Within PBEsol ΔSCF, scaled to measurement, strontium lutetium oxide in Pnma is found to have an estimated position of the lowest-energy 4f–5d absorption of trivalent cerium of 2.67 eV.

Within PBEsol ΔSCF, scaled to measurement, O5 Y2 Zr1 in C2/c (remark: in a strongly distorted host) is found to have an estimated position of the lowest-energy 4f–5d absorption of trivalent cerium of 3.04 eV.

Within PBEsol ΔSCF, scaled to measurement, Ba5 O14 Sc6 in Cmc21 (site: Ba2) is found to have an estimated position of the lowest-energy 4f–5d absorption of trivalent cerium of 3.33 eV.

Within r²SCAN+U ΔSCF, scaled to measurement, Gd1 Ge2 O7 Sc1 in C2 is found to have an estimated position of the lowest-energy 4f–5d absorption of trivalent cerium of 3.53 eV.

Within r²SCAN+U ΔSCF, scaled to measurement, Lu2 O5 Zr1 in C2/c is found to have an estimated position of the lowest-energy 4f–5d absorption of trivalent cerium of 3.11 eV.

La2B4O9 in P-1 was studied in r²SCAN+U ΔSCF, scaled to measurement, where its estimated position of the lowest-energy 4f–5d absorption of trivalent cerium equals 4.05 eV.

Within PBEsol ΔSCF, scaled to measurement, strontiofluorite (strontium fluoride) is found to have an estimated position of the lowest-energy 4f–5d absorption of trivalent cerium of 4.12 eV.

O7 Si2 Sr1 Zr1 in P21/c was studied in r²SCAN+U ΔSCF, scaled to measurement, where its estimated position of the lowest-energy 4f–5d absorption of trivalent cerium equals 4.18 eV.

Within PBEsol ΔSCF, scaled to measurement, C2 Gd1 K1 O6 in C2/c is found to have an estimated position of the lowest-energy 4f–5d absorption of trivalent cerium of 3.41 eV.

Within PBEsol ΔSCF, scaled to measurement, B1 Cl1 Gd4 O7 in P21/c is found to have an estimated position of the lowest-energy 4f–5d absorption of trivalent cerium of 3.17 eV.

Cl1 Li1 O2 Sr2 in R-3m was studied in PBEsol ΔSCF, scaled to measurement, where its estimated position of the lowest-energy 4f–5d absorption of trivalent cerium equals 3.00 eV.

Within PBEsol ΔSCF, scaled to measurement, Sr3Al2O6 in R-3 is found to have an estimated position of the lowest-energy 4f–5d absorption of trivalent cerium of 3.10 eV.

Within PBEsol ΔSCF, scaled to measurement, Na1 Se2 Y1 in Pmmn is found to have an estimated position of the lowest-energy 4f–5d absorption of trivalent cerium of 2.72 eV.

Within r²SCAN+U ΔSCF, scaled to measurement, Ca1 Lu2 O4 in Pnma is found to have an estimated position of the lowest-energy 4f–5d absorption of trivalent cerium of 2.87 eV.

BaY2Si2O7F2 in P-1 was studied in PBEsol ΔSCF, scaled to measurement, where its estimated position of the lowest-energy 4f–5d absorption of trivalent cerium equals 3.65 eV.

Within PBEsol ΔSCF, scaled to measurement, B2 Ba1 Ga2 O7 in Cmcm is found to have an estimated position of the lowest-energy 4f–5d absorption of trivalent cerium of 4.28 eV.

Within r²SCAN+U ΔSCF, scaled to measurement, Gd1 I6 K1 Na2 in R3 is found to have an estimated position of the lowest-energy 4f–5d absorption of trivalent cerium of 3.21 eV.

Al2 N2 O3 Si1 Sr1 in P212121 was studied in r²SCAN+U ΔSCF, scaled to measurement, where its estimated position of the lowest-energy 4f–5d absorption of trivalent cerium equals 3.69 eV.

Within r²SCAN+U ΔSCF, scaled to measurement, strontium metaborate in Pbcn is found to have an estimated position of the lowest-energy 4f–5d absorption of trivalent cerium of 3.94 eV.

Within PBEsol ΔSCF, scaled to measurement, NaGdS2 in R-3m is found to have an estimated position of the lowest-energy 4f–5d absorption of trivalent cerium of 2.58 eV.

yttrium borate in Cmcm was studied in PBEsol ΔSCF, scaled to measurement, where its estimated position of the lowest-energy 4f–5d absorption of trivalent cerium equals 3.47 eV.

RbSr(CO3)F in P-6m2 was studied in r²SCAN+U ΔSCF, scaled to measurement, where its estimated position of the lowest-energy 4f–5d absorption of trivalent cerium equals 3.87 eV.

TlLaP2S6 in P21/c was studied in r²SCAN+U ΔSCF, scaled to measurement, where its estimated position of the lowest-energy 4f–5d absorption of trivalent cerium equals 3.38 eV.

Within PBEsol ΔSCF, scaled to measurement, tricalcium aluminate in P21 (remark: in a strongly distorted host) is found to have an estimated position of the lowest-energy 4f–5d absorption of trivalent cerium of 2.84 eV.